CuAgCdGeSe$_2$Te$_2$ (P1), +2% uniaxial strain along [010], other dimensions held by r2SCAN0 → calculated band-gap energy 1.4 eV
Ba$_2$MnNiAs$_2$N (P1), spins parallel by HISS → calculated band-gap energy 0.0 eV
C$_8$H$_6$Br$_4$ (P-1), at 6 GPa by LDA → calculated band-gap energy 2.6 eV
ZrIrZn$_5$ (P4/mmm) by LDA → calculated band-gap energy 0.0 eV
Na$_2$CuSbS$_4$ (Amm2) by HSE06 → calculated band-gap energy 0.0 eV
TiRh4Al5 (P4/mmm), -2.25% biaxial strain in the (001) plane by HSE06 → calculated band-gap energy 0.0 eV
Cs$_3$In$_3$Sb$_2$ (R-3m) by HSE06 → calculated band-gap energy 0.0 eV
BaPbIrGe$_2$ (I4mm) by r2SCAN+rVV10 → calculated band-gap energy 0.0 eV
KOsF$_6$ (R-3) by HSE06 → calculated band-gap energy 3.6 eV
FeAl$_5$ (P-62m), spins alternating (10-10) planes by r²SCAN → calculated band-gap energy 0.0 eV
Cd$_3$Zn$_2$Te$_5$ (Cm) by PBEsol → calculated band-gap energy 0.8 eV; vs experiment: Zn0.40Cd0.60Te (alloy, F-43m): band gap 1.84 eV (film, 4.5 K, exciton photoluminescence plus binding energy)
CdHfO$_3$ (R-3) by HSE06 → calculated band-gap energy 4.6 eV
Cd$_2$SnSe$_3$S (Cc) by HSE06 → calculated band-gap energy 0.6 eV
Ba5YC6 (C2/m), at 2 GPa by PBEsol → calculated band-gap energy 0.0 eV
CrVO4-type AlPO$_4$ by PBEsol → calculated band-gap energy 5.1 eV; vs experiment: AlPO4 (phase not stated): optical gap 8.1 eV
Ba2N6BrF (Pm) by HSE06 → calculated band-gap energy 5.2 eV
Ca$_2$BiInS$_5$ (Cmc2$_1$), at 4 GPa by HSE12 → calculated band-gap energy 2.7 eV
MoPtGa (Cmmm), +2% uniaxial strain along [100] by HSE06 (remark: doubtful: it relaxed to a cell whose proportions differ from the given one's by over 8%) → calculated band-gap energy 0.0 eV
Mg2Ti4CN (P-3m1), -2% uniaxial strain along [0001] by WC → calculated band-gap energy 0.0 eV
Hf$_2$S$_3$Se (Fmm2), at 12 GPa by HSEsol → calculated band-gap energy 0.0 eV
CoAgBi6 (R-3), on the lattice of CoAgSn6 by HSE06 → calculated band-gap energy 0.0 eV
GeTe2 (Pa-3) by LDA → calculated band-gap energy 0.0 eV; vs experiment: GeTe2 (phase not stated): optical gap 0.84 eV (film, annealed at 60 °C, partly crystallised, Tauc plot)
Cd4ZnSe5 (I-4) by HSE06 → calculated band-gap energy 1.6 eV
Mg2Pb3S3Se2 (Imm2), +2% biaxial strain in the (001) plane, other dimensions held by PBEsol → calculated band-gap energy 0.8 eV